Computed values

monoclinic NbCs2SbO6 [P21/m, #11] by HSE -> calculated direct gap Eg^dir 4.54 eV
rhombohedral La2C3N6 [R-3c, #167] by HSE -> calculated direct gap Eg^dir 5.00 eV
rhombohedral AlKF4 [R-3m, #166], non-spin-polarized by r²SCAN -> calculated direct gap Eg^dir 6.78 eV
CsIO3 [R3m] by HSE -> calculated direct gap Eg^dir 4.11 eV [observed: band gap = 4.2 eV (powder)]
monoclinic InHg2NaO4 [C2/m, #12] by HSE -> calculated direct gap Eg^dir 2.92 eV
Sc2CdS4 thiospinel by HSE -> calculated direct gap Eg^dir 1.97 eV, volumetric mass density 3.51 g/cm3, E_compound − E_competing phases -23 meV per atom [observed: optical gap = 2.3 eV (spinel, optical absorption)]
tetragonal KBH4 [P42/nmc, #137] by HSE -> calculated direct gap Eg^dir 7.38 eV
monoclinic Sn2ThTl2Te5 [C2/m, #12] by HSE -> calculated direct gap Eg^dir 0.98 eV
monoclinic InIBr2Cl2 [C2/m, #12] by HSE -> calculated direct gap Eg^dir 2.01 eV
tetragonal Nb2BaNa2O7 [I4/mmm, #139] by HSE -> calculated direct gap Eg^dir 3.21 eV
hexagonal Ca5As3H [P63/mcm, #193], non-spin-polarized by HSE -> calculated direct gap Eg^dir 1.16 eV, volumetric mass density 3.43 g/cm3
rhombohedral ordered In0.25Ga0.75Se0.25S0.75 [R3m, #160] by HSE -> calculated direct gap Eg^dir 1.97 eV
Cs2LiBiF6 [Fm-3m] by HSE -> calculated direct gap Eg^dir 6.82 eV, volumetric mass density 5.45 g/cm3, E_compound − E_competing phases 45 meV per atom
hexagonal NbYN2 [P63/mmc, #194] by HSE -> calculated direct gap Eg^dir 0.76 eV
Th2N2S [P-3m1] by HSE -> calculated direct gap Eg^dir 2.59 eV, volumetric mass density 9.07 g/cm3, E_compound − E_competing phases -295 meV per atom [observed: density = 9.04 g/cm³ (Ce2O2S type, X-ray density, X-ray diffraction)]
trigonal Mn2CaP2 [P-3m1, #164] by HSE06+D3 -> calculated direct gap Eg^dir 2.09 eV, volumetric mass density 3.64 g/cm3
orthorhombic Lu2CsF7 [Cmmm, #65] by HSE -> calculated direct gap Eg^dir 8.81 eV
GeSeS [I212121] by HSE -> calculated direct gap Eg^dir 3.05 eV, volumetric mass density 3.81 g/cm3 [observed: GeSeS (β): density = 3.6 g/cm³ (phase obtained by shock compression)]
cubic TaNa7As4 [P-43m, #215] by HSE -> calculated direct gap Eg^dir 2.06 eV, calculated energy gap including spin-orbit interaction 1.64 eV
trigonal CdSb2O6 [P-31m, #162] by HSE -> calculated direct gap Eg^dir 3.84 eV
rhombohedral Ga2AgO4H [R-3m, #166] by HSE -> calculated direct gap Eg^dir 4.21 eV
chalcopyrite SnZnAs2 [I-42d, #122] by HSE -> calculated direct gap Eg^dir 0.76 eV [observed: band gap = 0.7 eV]
orthorhombic KTlC4N4 [Cmmm, #65] by HSE -> calculated direct gap Eg^dir 5.63 eV
Sr2CdSb2 [Cmc21] by HSE -> calculated direct gap Eg^dir 1.27 eV, volumetric mass density 5.17 g/cm3
rhombohedral WO3 [R3c, #161] by HSE -> calculated direct gap Eg^dir 3.55 eV [observed: WO3 (P21/c): smallest direct gap = 3.5 eV (direct optical gap, photoelectrochemical)]
tetragonal GaZnBS4 [I-4, #82] by HSE -> calculated direct gap Eg^dir 3.76 eV, volumetric mass density 3.44 g/cm3, E_compound − E_competing phases 12 meV per atom
tetragonal HgLi2SiO4 [I-42m, #121] by r²SCAN -> calculated direct gap Eg^dir 2.64 eV
monoclinic W2Au3Rb7O8 [Cm, #8] by HSE -> calculated direct gap Eg^dir 3.37 eV
orthorhombic GaBaSbO [Cmcm, #63] by HSE -> calculated direct gap Eg^dir 0.49 eV, calculated energy gap including spin-orbit interaction 0.45 eV
tetragonal TiCsF5 [P4/m, #83] by HSE -> calculated direct gap Eg^dir 6.43 eV
monoclinic Sr3As10P4 [P21/c, #14] by HSE -> calculated direct gap Eg^dir 1.87 eV
orthorhombic BiNaS2 [Cccm, #66] by HSE -> calculated direct gap Eg^dir 1.38 eV [observed: BiNaS2 (alloy, Fm-3m): band gap = 1.4 eV (nanostructure, optical absorption)]